Computed values

formula; space group; case; experimental value; functional; calculated E_gap [eV]
orthorhombic Ba2Ca2ZnCd; Amm2; -; -; r2SCAN-L; 0.00
rhombohedral HfZr2Co9; R-3m; -; -; hybrid DFT (HSE06); 0.00
tetragonal CoAg; P4/nmm; at the lattice parameters of CoPt; -; hybrid DFT (HSE06); 0.00
orthorhombic BiNS2F6; Cmmm; under +2.25% shear between [100] and [010]; -; r2SCAN+D4; 2.37
rhombohedral GeSnSTe; R3m; under +3.6% shear between [11-20] and [0001]; -; hybrid DFT (HSE06); 0.55
rhombohedral Cr3Nb4N7; R-3m; at 6 GPa; -; DFT (r2SCAN); 0.00
In2Al6Sb5As3; P3m1; -; -; DFT (PBEsol); 0.00
monoclinic Bi2Si2O7; C2/m; +1% biaxial (001) strain at constant perpendicular cell length; -; DFT (LDA); 2.22
tetragonal Nb2GeAs3; P-4m2; -; -; SG4; 0.00
tetragonal TiCo4Ge3; I4/mmm; -1.2% biaxial strain parallel to (001); -; DFT (PBEsol); 0.00
Ga2B5As2Sb5; R3m; -; -; hybrid DFT (HSE06); 0.00
orthorhombic TiRu3Al5; Imm2; at 7.5 GPa; -; DFT (LDA); 0.00
rhombohedral Cd5Hg2Se7; R3m; -; -; TASK; 0.90
C4H12F4O2Se2Sn2; P-1; -1.2% uniaxial strain along [100]; -; rVV10; 3.46
N; P-1; +0.75% uniaxial strain along [010]; N2 (Pa-3): optical gap 8.5 eV (film, 6 K, VUV absorption); r2SCANh; 8.41
CsCl-type cobalt monosilicide; -; uniaxially strained by -1.6% along [001]; -; GW (G₀W₀@PBEsol); 0.00
tetragonal RbMg4Sb3; P4/mmm; uniaxially strained by +1% along [001]; -; QSGW; 1.62
tetragonal Cd2HgS3; I4/mmm; -; -; r2SCAN-L; 0.00
trigonal La6Co2Pt; P-31m; at the lattice parameters of La6Co2Ni; -; HISS; 0.00
tetragonal mercury monobromide; I4/mmm; at the lattice parameters of HgCl; -; evGW@r2SCAN; 3.47
monoclinic La2V2C3; C2/m; -; -; SCAN; 0.00
rhombohedral GeSb3; R-3m; -; -; hybrid DFT (HSE06); 0.00
Re3Si; Fm-3m; -; -; hybrid DFT (HSE06); 0.00
C6H18Cl4P2Si; P21/c; at 2 GPa; -; r2SCAN+D3(BJ); 4.85
trigonal W4AgRhAl6; P-3m1; -; -; MVS; 0.00
hexagonal La6InGa; P-6m2; at 3 GPa; -; hybrid DFT (HSE06); 0.00
skippenite (Bi2Se2Te); -; +1.5% biaxial strain parallel to (11-20); unstrained Bi2Se2Te (alloy, R-3m): band gap 0.25 eV (ARPES at 10-80 K); HSE06+D3; 1.37
C4H12Ag2N4O8Pt; P21/c; -; -; rVV10; 1.08
delafossite PdCoO2; R-3m; under +3% shear between [1-100] and [0001]; unstrained PdCoO2 (delafossite, R-3m): band gap 0 eV (metallic, no gap); HSE12s; 0.00
Sc4SnTe3; Pm-3m; -; -; hybrid DFT (HSE06); 0.00
Mo4AlRuN2; P-6m2; -1.5% uniaxial strain along [11-20], other dimensions held; -; DFT (PBEsol); 0.00
Zn2PN3; Cmc21; -2.4% uniaxial strain along [100]; unstrained Zn2PN3 (Cmc21): band gap 3.8 eV (powder, 295 K, diffuse reflectance); DD-r2SCANH; 4.67